{"formula": "Si2Th3", "sg": "P4/mbm, No. 127", "xc": "r2SCAN+D4", "magnetization M [μB/atom]": 0.00}
{"formula": "normal spinel Al2MgO4", "case": "r2SCAN+rVV10 optimized structure", "xc": "r²SCAN", "high-frequency dielectric constant": 2.90, "expt.": "electronic permittivity 3 (from n squared)"}
{"formula": "hexagonal CrH", "sg": "P6_3/mmc, No. 194", "xc": "r²SCAN", "isotropic modulus of rigidity [GPa]": 98.7, "tensile modulus (isotropic) [GPa]": 212, "ν_iso": 0.0757, "elastic modulus C12 [GPa]": 4.1, "elastic modulus C13 [GPa]": 33.8, "elastic modulus C33 [GPa]": 196}
{"formula": "Ba2ClCsS4Sn", "sg": "P2_1/c, No. 14", "xc": "r2SCAN+D4", "volume per atom [Å³ per atom]": 31.0, "expt.": "volume 30.44 Å³/atom (153 K, diffraction)"}
{"formula": "BCMo2", "sg": "Cmcm, No. 63", "xc": "RPBE", "longitudinal sound speed [km/s]": 8.05, "speed of sound (shear) [km/s]": 4.63, "T_Debye [K]": 696, "expt.": "Debye temperature 529 K (orthorhombic, calorimetric, counted per Mo atom only)"}
{"formula": "PtSe2", "sg": "P-3m1, No. 164", "xc": "r2SCANh", "highest Γ phonon frequency (with NAC) [cm⁻¹]": 237}
{"formula": "rhombohedral Sb", "xc": "AM05", "isotropic modulus of rigidity [GPa]": 29.4, "tensile modulus (isotropic) [GPa]": 71.1, "ν_iso": 0.208, "elastic modulus C11 [GPa]": 101, "elastic modulus C12 [GPa]": 23.5, "elastic modulus C13 [GPa]": 23.4, "expt.": "shear modulus 20 GPa (trigonal), Young's modulus 78 GPa (293 K), Poisson's ratio 0.33 (293 K), C11 101 GPa (α-As type), C12 32.2 GPa (α-As type), C13 26.1 GPa (trigonal, single crystal, 293 K)"}
{"formula": "H3NaO6Se2", "sg": "P2_1/c, No. 14", "xc": "GGA-PBEsol", "volume per atom [Å³ per atom]": 11.7}
{"formula": "BaHgS2", "sg": "Pmc2_1, No. 26", "xc": "GGA-PBEsol", "theoretical band gap [eV]": 1.13}
{"formula": "AlS8V4", "sg": "F-43m, No. 216", "xc": "DFT-LDA", "cell parameter a [Å]": 9.421, "expt.": "a = 9.656 Å (X-ray powder diffraction)"}
{"formula": "LuN", "sg": "Fm-3m", "case": "on the r2SCAN structure", "xc": "HSE", "theoretical minimum vertical gap between the valence and conduction bands [eV]": 1.58, "expt.": "smallest direct gap 1.55 eV (optical absorption edge)"}
{"formula": "natalyite (NaO6Si2V)", "xc": "B3LYP", "formation energy [eV/atom]": -2.88}
{"formula": "Mn2Ti Laves phase", "xc": "BLYP", "magnetization M [μB/atom]": 0.17}
{"formula": "EuPd2Si2", "sg": "I4/mmm", "xc": "GGA-PBE", "remark": "without LO-TO splitting", "top zone-centre optical mode [cm⁻¹]": 354, "expt.": "highest zone-centre phonon 339 cm⁻¹ (tetragonal ThCr2Si2-type, single crystal, 300 K, Raman scattering)"}
{"formula": "NiSnZr half-Heusler", "xc": "r2SCAN+D4", "incompressibility [GPa]": 134}
{"formula": "Ba3Cs2O14P4", "sg": "P2_12_12_1, No. 19", "xc": "vdW-DF3-opt2", "cell parameter a [Å]": 8.998, "unit-cell edge length b [Å]": 9.542, "cell length c [Å]": 18.725, "expt.": "a = 9.017, b = 9.606, c = 18.689 Å (296 K, diffraction, on the paper's own axes)"}
{"formula": "Rb2CuCl4", "sg": "Cmce", "xc": "MS2", "formation energy [eV/atom]": -1.49}
{"formula": "β-FeNaO2", "xc": "BLYP", "volume per atom [Å³ per atom]": 14.2, "expt.": "volume 13.60 Å³/atom (diffraction)"}
{"formula": "O6RbScSe2", "sg": "P6_3mc, No. 186", "case": "structure relaxed at the r²SCAN level", "xc": "QSGW with the vertex", "theoretical band gap [eV]": 8.08, "expt.": "optical gap 4.9 eV (298 K, UV-vis diffuse reflectance)"}
{"formula": "pyrochlore-type La2O7Zr2", "xc": "B3LYP", "cell parameter a [Å]": 10.887, "expt.": "a = 10.786 Å (pyrochlore, single crystal, X-ray diffraction)"}
{"formula": "S3Zr", "sg": "P2_1/m, No. 11", "xc": "r2SCANh", "cell parameter a [Å]": 5.183, "unit-cell edge length b [Å]": 3.644, "cell length c [Å]": 9.247, "crystallographic angle β [deg]": 97.52, "expt.": "a = 5.111, b = 3.618, c = 8.973 Å (powder XRD at room temperature, on the paper's own axes)"}
{"formula": "monoclinic B2S3", "xc": "RPBE", "remark": "it relaxed far from the starting structure", "cell parameter a [Å]": 5.796, "unit-cell edge length b [Å]": 11.028, "cell length c [Å]": 21.152, "crystallographic angle β [deg]": 81.14}
{"formula": "Fe2P-type Ni2P", "xc": "r2SCAN+rVV10", "E_coh [eV/atom]": 4.96}
{"formula": "Cr2GaC", "sg": "P63/mmc", "xc": "BLYP", "elastic modulus C33 [GPa]": 258, "elastic modulus C44 [GPa]": 94.8, "elastic modulus C66 [GPa]": 90.8}
{"formula": "V", "sg": "Im-3m", "xc": "r2SCAN, at 300 K with vibrations", "volume per atom [Å³ per atom]": 13.4, "expt.": "volume 13.82 Å³/atom (diffraction)"}
{"formula": "CrS", "sg": "C2/c", "xc": "rev-vdW-DF2", "formation energy [eV/atom]": -0.57, "expt.": "formation enthalpy -155.65 kJ/mol (monoclinic, 298 K)"}
{"formula": "monoclinic ZrO2", "sg": "P21/c", "xc": "revPBE+D3", "elastic modulus C33 [GPa]": 197, "elastic modulus C44 [GPa]": 84.6, "elastic modulus C66 [GPa]": 127}
{"formula": "AuCd-type MoPt", "xc": "PBE0", "volume per atom [Å³ per atom]": 14.9}
{"formula": "Heusler MnNi2Sn", "sg": "Fm-3m, No. 225", "xc": "LAK", "cell parameter a [Å]": 6.135, "expt.": "a = 6.06 Å (diffraction)"}
{"formula": "rocksalt AgF", "sg": "Fm-3m, No. 225", "xc": "HSE06+D3", "highest Γ phonon frequency (with NAC) [cm⁻¹]": 308, "longitudinal-optical (LO) phonon frequency at the Brillouin zone center [cm⁻¹]": 308, "expt.": "zone-centre LO phonon 9.6 THz, or 320 cm⁻¹ (NaCl structure)"}
{"formula": "zinc-blende BeSe", "sg": "F-43m", "xc": "AM05", "cell parameter a [Å]": 5.145, "expt.": "a = 5.13 Å (sphalerite)"}
{"formula": "GeIn2Li2Se6", "sg": "Cc, No. 9", "xc": "revPBE+D3", "cell parameter a [Å]": 12.572, "unit-cell edge length b [Å]": 7.247, "cell length c [Å]": 12.588, "crystallographic angle β [deg]": 110.83, "expt.": "a = 12.723, b = 7.453, c = 12.67 Å (single crystal, 296 K, single-crystal diffraction, on the paper's own axes)"}